Simulation summary

La3ScGe3 (space group P-6m2), (11-20) slab, 9.4 Å thick layer
functional: PBE
surface energy: 0.94 J/m²

anatase (titanium(IV) oxide), (110) slab, 9.3 Å thick layer
functional: r²SCAN+rVV10
electron affinity: 4.34 eV
experimental value: TiO2 (anatase, I41/amd): electron affinity 3.9 eV

LaNiBN (space group P4/nmm), (100) slab, 5.6 Å thick layer
functional: PBE
work function: 2.91 eV

Pd2Te2SeS (space group P3m1), N_Se (site 2 of 2), substituted fraction x = 1/6
functional: r²SCAN+rVV10
substitution energy: 3.81 eV

BaCuNiAs2 (space group I-4m2), (100) slab, 6.3 Å thick layer
functional: LDA
remark: doubtful: it includes the strain energy of another functional's geometry
surface energy: 0.98 J/m²

LaSiGeTaO8 (space group I-4m2), (100) slab, 6.9 Å thick layer
functional: r2SCAN
computed band gap: 3.39 eV

In2AlN3 (space group P3m1), neutral Vac_In (site 3 of 4), calculated in a cell of 36 atoms
functional: r2SCAN
mean outward shift of the defect site's first shell of neighbours: 0.147 Å
largest shift of a host atom: 0.186 Å

SnGe9 (space group R3m), neutral Sn_Ge (site 3 of 9), calculated in a cell of 30 atoms
functional: LDA
density of states within about 0.4 eV of the Fermi level: 0.053 states/eV per atom

In2AlGa3N6 (space group P1)
functional: PBE
hole mass (harmonic mean over directions): 0.415 m_e

iron hemiboride (space group I4/mcm), (101) slab, 8.0 Å thick layer
functional: PBE
computed band gap: 0.00 eV
experimental value: bulk Fe2B (I4/mcm): band gap 0 eV (a metal, no gap)

Ge3Si3N8 (space group R3), Al_Si, substituted fraction x = 1/6
functional: PBEsol
substitution energy: 0.95 eV

Zr5C3Si2 (space group C2/m), As_Si, substituted fraction x = 1/6
functional: r2SCAN
density of states within about 0.4 eV of the Fermi level: 0.342 states/eV per atom

TaSnSe4 (space group P2/m)
functional: LDA
density of states within about 0.2 eV of the Fermi level: 0.436 states/eV per atom

Ga3FeO6 (space group R3)
functional: PBE
net moment: 0.50 μB per atom

caesium hexafluoroarsenate (space group R-3), (11-20) slab, 7.4 Å thick layer
functional: PBE
ionization potential: 9.21 eV

NaLi3Cu4O4 (space group Imm2)
functional: PBEsol
shear modulus (Hill average): 29.25 GPa
Young's modulus (Hill average): 76.24 GPa
highest zone-centre vibration of the computed cell: 631.8 cm⁻¹
energy of mixing from LiCuO and NaCuO in the I4/mmm structure: 46.44 meV/atom
Poisson's ratio (Hill average): 0.303
longitudinal speed of sound in a polycrystal: 5.047 km/s

HfSSe, neutral S_Se in a sheet, in-plane strain ε_xx = ε_yy = +2.4%, 36 atoms per cell
functional: PBE
remark: doubtful
ionization potential: 6.08 eV

Ge6S2SeTe3 (space group P1), neutral Vac_Ge (site 5 of 6), 24-atom supercell, referenced to the pure elements
functional: PBEsol
defect formation energy: 0.65 eV

Rb2SbCl6, (111) slab, film thickness ~12 Å
functional: PBEsol
work function: 5.25 eV

Ag3SbSe3 (space group R3c)
functional: LAK
mean electron mass: 0.46 electron masses

platinum disulphide (space group P-3m1)
functional: PBE+D3(BJ)
volume: 17.2 Å³ per atom
experimental value: volume 18.26 Å³/atom (diffraction)

Mg4ZnS5 (space group C2/m), (100) slab, 21.2 Å thick layer
functional: vdW-DF-cx
electron affinity: 3.54 eV

HfTiSi2 (space group Pmc21), Ag_Ti, substituted fraction x = 1/8
functional: PBE
density of states within about 0.4 eV of the Fermi level: 0.415 states/eV per atom

GeSiCSn (space group Pm), neutral Vac_Si (next to 4 Ge), calculated in a cell of 24 atoms
functional: r2SCAN
mean outward shift of the defect site's first shell of neighbours: -0.498 Å
largest shift of a host atom: 1.624 Å

TaNbSe2S2I4, two-dimensional structure
functional: PBEsol
ionization potential: 5.06 eV

Cs2SnGeBr3Cl3 (space group Pmmm)
functional: r2SCAN
remark: doubtful: it includes the strain energy of another functional's geometry
energy of formation: -1.48 eV per atom

Si4Ge3Sn (space group Cm)
functional: GFN1-xTB (tight binding)
density of states within about 0.4 eV of the Fermi level: 0.115 states/eV per atom

tetragonal LaOF (space group P4/nmm), neutral F vacancy, 24-atom cell
functional: HSE06@PBE
computed widest gap near the Fermi level: 3.926 eV
computed gap between filled and empty levels: 1.353 eV
net spin moment of the cell: 1 μB
largest spin moment on one atom: 0.046 μB

HfRhGe (space group P-62m)
functional: PBEsol
density of states within about 0.4 eV of the Fermi level: 0.583 states/eV per atom

CoCuAl2 (space group Cmme), (110) slab, 6.4 Å thick layer
functional: EAM (force field)
surface energy: 1.33 J/m²

hafnium germanate (space group P2/c)
functional: PBEsol
energy of formation: -2.62 eV per atom

TiSnS4 (space group P2/m), sheet, 1 layer
functional: vdW-DF
ionization potential: 6.52 eV